Within HSE06+D3(BJ), HfSnPtS6 (space group P3m1) is found to have a formation energy from the elements of -0.99 eV/atom.

Within PBEsol+D3, NaLi2BiBr6 (space group R-3) ((0001)-plane biaxial strain: +2.25%) is found to have a calculated smallest valence-to-conduction band gap at the same k-point of 3.425 eV.

Ba2InSi3 (space group Cm) was studied in GGA-PBEsol, where its volume equals 26.7 A^3/atom.

Within HSE06 hybrid DFT, Ca2SeH2 (space group I4/mmm) is found to have a calculated smallest valence-to-conduction band gap at the same k-point of 3.264 eV.

SrAg2GaGe (space group Imm2) was studied in GGA-PBEsol, where its Debye temperature ΘD from the average sound velocity equals 222.3 K.

Within GGA-PBEsol, ZrCrAu8 (space group P4/m) is found to have a volume of 17.0 A^3/atom.

Within HSE06 hybrid DFT, Ag4Pd2GaAl (space group P-6m2) is found to have a DOS near EF (about ±0.2 eV) of 0.361 states/eV per atom.

WIrRh2 (space group Cmcm) was studied in PET-OMat-S (machine-learned potential), where its vt (polycrystal) equals 3.084 km s⁻¹ and its Debye temperature ΘD from the average sound velocity equals 420.1 K.

perovskite KTaO3 (initialized in Pm-3m symmetry) was studied in DFT-LDA, where its volume equals 12.4 A^3/atom. When KTaO3 (Pm-3m) is measured, the volume is 12.69 Å³/atom (298 K, diffraction).

WSe3 (space group Imma) was studied in HSE06 hybrid DFT, where its volume equals 22.8 A^3/atom.

Ba2CdSeO6 (space group Fm-3m) was studied in r2SCAN meta-GGA, where its mass density equals 6.807 g/cc, its nearest-neighbor distance averaged over all atoms equals 2.084 Å, its cell length a equals 8.185 Å and its mean distance d_avg of the 6 nearest atoms from the Cd site equals 2.269 Å.

Within r2SCAN meta-GGA, SrYZn2Ga2 (space group P-3m1) is found to have a DOS near EF (about ±0.2 eV) of 0.364 states/eV per atom, a Drude plasma energy ħω_p averaged over directions of 3.845 eV, an ωp (basal plane) of 4.046 eV, an unscreened plasma frequency along c of 3.406 eV, an orientation-averaged ρλ product of 20.67 10⁻¹⁶ Ω m² and a ρλ figure of merit for basal-plane transport of 18.97 10⁻¹⁶ Ω m².

AgHg2GaSe4 (space group I-42m) was studied in PET-OMAD-S (machine-learned potential), where its single-crystal elastic constant C44 equals 23.00 GPa, its Poisson's ratio (Voigt–Reuss–Hill average) equals 0.362, its longitudinal wave velocity of the polycrystalline aggregate equals 3.272 km s⁻¹, its vt (polycrystal) equals 1.521 km s⁻¹ and its Debye temperature ΘD from the average sound velocity equals 171.1 K.

Within HISS, TaW5 (space group Cmmm) is found to have a volume of 16.0 A^3/atom.

Within HSE06 hybrid DFT, PdTe2 (space group P-3m1) is found to have a DOS near EF (about ±0.4 eV) of 0.379 states/eV per atom.

Ru2FePd5 (space group I4/mmm) was studied in PBEsol+SOC (remark: not the ground state), where its net spin moment equals 0.46 μB/atom.

Within HSE06 hybrid DFT, ScAg2Al3 (space group P6/mmm) is found to have a DOS near EF (about ±0.2 eV) of 0.250 states/eV per atom.

TlSeS (space group P21/c) was studied in r2SCAN meta-GGA, where its mean distance d_avg of the 5 nearest atoms from the Tl site equals 2.798 Å.

Within optB88-vdW, BeZn3SeS3 (space group Pmm2) is found to have a volume of 19.3 A^3/atom.

TaGa (space group P21/m) was studied in r2SCAN meta-GGA, where its volume equals 16.2 A^3/atom.

zinc-blende GeC (space group F-43m) was studied in HSE06 hybrid DFT, where its calculated band gap equals 2.41 eV.

InGa3Sb2 (space group P-3m1) was studied in HSE06 hybrid DFT (remark: doubtful: the cell and its end members may not have kept one structure), where its excess enthalpy over a mechanical mixture of P63/mmc In2Sb and P63/mmc Ga2Sb equals 13.34 meV/atom.

Within SG4, Zr4AlC2As (space group P-6m2) (on the lattice of Zr4SnC2As) is found to have a DOS near EF (about ±0.2 eV) of 0.501 states/eV per atom.

Within r2SCAN meta-GGA, KNaLi2Be4Sb3P (space group Cm) is found to have a formation energy from the elements of -0.34 eV/atom.